Calculated properties

Crystal, Space group, Case, Method, Volume [Å^3/atom], expt.
tetragonal rutile tin(IV) oxide, -, -, PET-OMAD-S (machine-learned potential), 12.2, volume = 11.91 Å³/atom (diffraction)
B2 HfRu, Pm-3m, -1% equibiaxial strain in (110), MACE-MPA-0 (machine-learned potential), 16.9, unstrained HfRu (Pm-3m): volume = 16.90 Å³/atom (diffraction)
GaAlNP, R3m, under 2.5 GPa, PBE, 15.6, -
AlInN2, P2/m, "P2/m chemical order, 56% hetero-pairs", PBEsol, 10.5, -
MoReS2Se2, P-6m2, -, PBE+D3(BJ), 18.6, -
Cr3FeO6, R3, -2% equibiaxial strain in (0001), rigid-ion Morse (force field), 9.5, -
GeSi4C, P3m1, -, LAK, 17.7, -
ThPtSn, F-43m, -, PBEsol, 25.5, -
L12 Fe3Pt, Pm-3m, -1.2% biaxial strain in the (001) plane, MEAM (force field), 12.5, unstrained Fe3Pt (Pm-3m): volume = 12.97 Å³/atom (diffraction)
LiAgSn2, P-3m1, -, CHGNet 0.3.0 (machine-learned potential), 24.7, -
Ti5C2N3, I4/mmm, +0.5% biaxial strain in the (110) plane, PBE, 9.9, -
Pd3Ni5Si8, Pm, -, PBE, 13.3, -
In3AlAs4, R3m, -0.75% equibiaxial strain in (0001), PBE, 27.7, -
Ge3Si3N8, Pm, -1% uniaxial strain along [001], PBEsol, 11.5, -
GeSi4, R3m, -, PBEsol, 20.5, -
GeHfCSn, R3m, -, PET-OMAD-S (machine-learned potential), 19.2, -
ZrTiTa2Si4, Pmm2, -, PBE, 16.2, -
aluminium nitride, F-43m, -, PET-MAD-S 1.6 (machine-learned potential), 10.4, AlN (P63mc): volume = 10.43 Å³/atom (diffraction)
NiAg3Al3, Cm, -, PBE, 15.6, -
Cs2CuAsBr6, P4/mmm, -, PET-MAD-S 1.6 (machine-learned potential), 30.9, -
hcp La, P63/mmc, -1.6% biaxial strain in the (0001) plane, PBEsol, 33.8, unstrained La (Fm-3m): volume = 37.13 Å³/atom (diffraction)
GeSc2Te4, I-4m2, +2.4% equibiaxial strain in (001), PBEsol, 29.2, -
rock-salt NaBr, Fm-3m, -1.2% biaxial strain in the (001) plane, PET-OMat-S+D3(BJ) (machine-learned potential), 25.1, unstrained NaBr (Fm-3m): volume = 26.64 Å³/atom (diffraction)
Cs2SnGeI6, P4/m, -, SevenNet-l3i5 (machine-learned potential), 46.1, -